Computed values

Q: What does RPBE give for B13Ge2 [R-3m]?
A: The cell volume per atom is 9.5 Å^3/atom.

Task: estimate the WC result for Ti4PdPt3Sn4 [P-43m].
Answer: hole eff. mass (directional harmonic avg.) 0.777 m_0

Task: estimate the r²SCAN+D3(BJ) result for B4N3P [R-3m] (+3% shear strain between [1-100] and [11-20]).
Answer: mean nearest-neighbour (NN) spacing 1.502 Å, minimum distance from B to its nearest neighbors 1.443 Å and maximum first-shell B–neighbour separation r_max 1.500 Å

Q: What does DFT-PBEsol give for Sc2BiLaO6 [P-3m1, #164]?
A: The CBM effective mass is 0.51 m_0.

Q: What does DFT-PBE give for Ni2FeMn [Pmmm, #47]?
A: The mean density of states in a window of roughly ±0.2 eV centred on EF is 0.857 states/eV per atom, the mean Fermi velocity ⟨vF⟩ is 3.142 10⁵ m/s, the spin polarization ratio near the Fermi energy is -49.52 % and the maximum atom-resolved spin moment is 3.346 μB.

Q: What does DFT-PBEsol give for delafossite copper indium oxide (remark: doubtful)?
A: The mean Cu-site bond distance (CN = 2) is 1.824 Å.

Q: What does DFT (LDA) give for Al2CuPt [P4/mmm, #123]?
A: The mean density of states in a window of roughly ±0.2 eV centred on EF is 0.241 states/eV per atom and the mean Fermi velocity ⟨vF⟩ is 10.59 10⁵ m/s.

Task: estimate the DFT (r2SCAN) result for Sc3GaO6 [R3] (-3% biaxial strain in the (11-20) plane).
Answer: cell volume per atom 10.9 Å^3/atom

Q: What does mBJ give for SnSiO3 [Amm2, #38]?
A: The calculated min. direct gap is 3.622 eV.

Task: estimate the DFT-PBE result for InAlN2 [Cm, #8].
Answer: calculated density 5.362 g/cm³, mean nearest-neighbour (NN) spacing 1.974 Å, a 12.23 Å, lattice constant b 3.334 Å, unit-cell edge length c 5.827 Å and β (conventional cell) 117.7 deg

Task: estimate the SCAN result for Hf3CN2 [Immm, #71] (remark: doubtful: it includes the strain energy of another functional's geometry).
Answer: ΔHf -1.75 eV per atom

Task: estimate the DFT-PBE result for MgZn3O4 [Pmm2].
Answer: cell volume per atom 12.3 Å^3/atom

Task: estimate the PET-OMat-S (machine-learned potential) result for Al2SrTe4 [I422, #97].
Answer: ΔHf -0.84 eV per atom

Task: estimate the DFT-PBEsol result for CsCl [F-43m].
Answer: energy relative to the rock-salt phase 100.4 meV atom⁻¹

Q: What does DFT-PBEsol give for WRuC2 [P3m1, #156]?
A: The mean Fermi velocity ⟨vF⟩ is 3.003 10⁵ m/s.

Task: estimate the MACE-MPA-0 (machine-learned potential) result for Zr2HfBa3O9 [P4/mmm, #123].
Answer: bulk elastic modulus 153 GPa

Task: estimate the DFT-PBEsol result for IrPt3Ni4Si8 [Pm] (+0.8% uniaxial strain along [100]).
Answer: mean density of states in a window of roughly ±0.4 eV centred on EF 0.274 states/eV per atom, E_strained − E_unstrained 0.668 meV atom⁻¹ and uniaxial normal stress (compression negative) 1.921 GPa

Task: estimate the PBE+U result for NiScO3 [Pnma, #62].
Answer: total magnetic moment per atom 0.60 μB per atom

Q: What does HSEsol give for ZnCdMg2O4 [Cm, #8]?
A: The calculated min. direct gap is 2.771 eV.

Q: What does DFT-PBE give for FeRhNi2 [P3m1]?
A: The total magnetic moment per atom is 1.19 μB per atom.

Task: estimate the DFT-PBEsol result for Al3GaO6 [R3, #146] (shear strain of +3% between the [11-20] and [1-100] directions).
Answer: calculated min. direct gap 4.780 eV
Experiment gives Al3GaO6 (alloy, R-3c) a band gap of 7.88 eV (film, XPS energy-loss onset).

Task: estimate the DFT (LDA) result for GaB2N2P [P3m1, #156] (at 15 gigapascals).
Answer: cell volume per atom 8.9 Å^3/atom

Q: What does SevenNet-l3i5 (machine-learned potential) give for Hf2LaNaO6 [I-42m, #121]?
A: The lowest zone-center optical phonon frequency (negative if imaginary) is -118.4 cm-1.

Task: estimate the DFT-PBEsol result for CoNiGeSi [P21/m] (+2% biaxial strain in the (010) plane, other dimensions held).
Answer: calculated band-gap energy 0.00 eV